Calculated properties

According to MACE-MPA-0 (machine-learned potential), Mg2Zn3Se5 in R3m has a bulk modulus of 52 GPa.
At the LDA level, CuInO in Cmme shows a volume of 16.1 Å³/atom.
According to EAM (force field), Ti$_{5}$Zr in P-6m2 (at 5 GPa) has a volume of 18.0 Å³/atom.
At the PBE+D3 level, Ag$_{2}$BrH in P4/nmm shows a volume of 17.6 Å³/atom.
At the r²SCAN level, ReSSe in R3m shows a density of states within about 0.2 eV of the Fermi level of 0.973 states/eV per atom and a mean Fermi velocity of 2.280 10⁵ m/s.
At the LDA level, hcp Re in P6$_{3}$/mmc (+2% biaxial strain in the (11-20) plane) (remark: doubtful) shows a mean Fermi velocity of 5.011 10⁵ m/s.
At the PBEsol level, Ba$_{2}$O$_{6}$SnTi in Fm-3m shows a lattice constant a of 8.117 Å, a density of 6.673 g/cm³ and a mean distance to the nearest neighbour of 2.166 Å.
At the LDA (VWN) level, AuCl$_{3}$In$_{2}$ in P-3m1 shows an electron effective mass of 0.29 m_e.
At the PBEsol level, NdO$_{4}$P in P6$_{2}$22 shows a density of 4.361 g/cm³, a mean distance to the nearest neighbour of 1.686 Å, a lattice constant a of 7.068 Å, a lattice constant c of 6.317 Å and a mean distance from the Nd site to its 8 nearest neighbours of 2.454 Å. In experiments on it, a = 6.99, c = 6.35 Å (hexagonal). In experiments on NdO4P (monazite, P21/c), the density is 5.43 g/cm³ (natural mineral, calculated from cell).
At the PBE+D3(BJ) level, ordered W$_{0.75}$Mo$_{0.25}$S$_{2}$ in P-6m2 (-0.5% uniaxial strain along [1-100]) shows a lattice constant a of 3.142 Å, a lattice constant c of 24.27 Å, a density of 7.212 g/cm³, a mean distance to the nearest neighbour of 2.402 Å, a shortest distance from S to its first shell of neighbours of 2.396 Å and a longest distance from S to its first shell of neighbours of 2.407 Å.
At the PBEsol level, phenacite-type Ge$_{3}$N$_{4}$ shows a volume of 12.4 Å³/atom.
At the LDA level, B2 AlRu (+1% biaxial strain in the (111) plane) shows a density of states within about 0.2 eV of the Fermi level of 0.780 states/eV per atom, a mean Fermi velocity of 5.637 10⁵ m/s, an energy relative to the unstrained cell of 3.630 meV/atom and a mean in-plane stress, positive in tension of 4.508 GPa.
At the GFN1-xTB (tight binding) level, CGe in P3m1 shows a lowest optical phonon at the zone centre (negative if imaginary) of 87.41 cm⁻¹.
At the PBEsol level, Ru in Im-3m shows a density of 12.21 g/cm³, a mean distance to the nearest neighbour of 2.614 Å, a lattice constant a of 3.018 Å and a mean distance from the Ru site to its 8 nearest neighbours of 2.614 Å. In experiments on Ru (P63/mmc), the density is 12.2 g/cm³ (at STP).
At the PBEsol level, HNaO in Pbcm (-0.75% biaxial strain in the (010) plane) shows an electron effective mass of 0.43 m_e.
At the WC level, a nanosheet of ordered W$_{0.5}$Mo$_{0.5}$Se$_{2}$ (+1.5% uniaxial strain in its plane, at right angles to a shortest lattice vector) shows a theoretical smallest direct gap of 1.414 eV.
At the PBEsol+D3(BJ) level, BiClTe in P6$_{3}$mc (remark: without LO-TO splitting) shows a highest zone-center phonon of 203 cm-1.
At the MACE-MPA-0 (machine-learned potential) level, hexagonal La$_{2}$O$_{2}$S (+4.5% shear strain between [11-20] and [1-100]) shows an energy relative to the unstrained cell of 4.923 meV/atom and a shear stress of 1.766 GPa.
At the GFN1-xTB (tight binding) level, Ga5P3As2 in Imm2 shows a lowest optical phonon at the zone centre (negative if imaginary) of 59.65 cm⁻¹.
At the PBE+D3 level, SSb$_{2}$SeTe in R3m shows a volume of 28.1 Å³/atom.
According to r²SCAN, Li$_{2}$Mn$_{3}$O$_{8}$Sn in Cc has a largest spin moment on one atom of 3.710 μB.
According to HSE06@PBE, rhombohedral AlLaO$_{3}$ in R-3c has a theoretical band gap of 5.95 eV. Experiment gives it a band gap of 5.6 eV (perovskite).
At the PBE level, AsLi$_{2}$O$_{6}$Ta in P4/m shows an electron effective mass of 0.32 m_e.
According to SevenNet-0 (machine-learned potential), As$_{2}$O$_{7}$Pb$_{2}$ in Fd-3m has a lowest optical phonon at the zone centre (negative if imaginary) of -124.7 cm⁻¹.
At the PBEsol level, PbTa$_{3}$ in Pm-3n shows a volume of 18.7 Å³/atom.
At the LDA level, ordered MnS$_{0.5}$Se$_{0.5}$ in P4mm (+1% biaxial strain in the (001) plane) shows a magnetic moment of 0.00 μB/atom.
At the HSE06@PBE level, ordered Mg$_{0.5}$Zn$_{0.5}$O in P3m1 (-3.6% biaxial strain in the (0001) plane, other dimensions held) shows a theoretical smallest direct gap of 3.240 eV. As measured, Mg0.5Zn0.5O (alloy, P63mc) has a band gap of 4.5 eV (film).
At the PBE+D3(BJ) level, wurtzite CdS in P63mc (+6.75% shear strain between [11-20] and [0001]) shows an electron effective mass of 0.12 m_e. In experiments on unstrained CdS (P63mc), the electron mass is 0.21 m_e (average weighted mass).
According to AM05, LaZnSn in Ima2 has a volume of 25.0 Å³/atom.
At the r²SCAN level, CaBaHfZrO6 in Pm (+3% uniaxial strain along [100]) (remark: doubtful) shows a hole mass (harmonic mean over directions) of 2.040 m_e.
According to PW91, ordered Hf$_{0.5}$Zr$_{0.5}$ in P-6m2 has a density of states within about 0.2 eV of the Fermi level of 0.888 states/eV per atom and a mean Fermi velocity of 3.248 10⁵ m/s.
At the PET-OMAD-S (machine-learned potential) level, Hf3ZrN4 in Pm-3m shows a volume of 11.5 Å³/atom.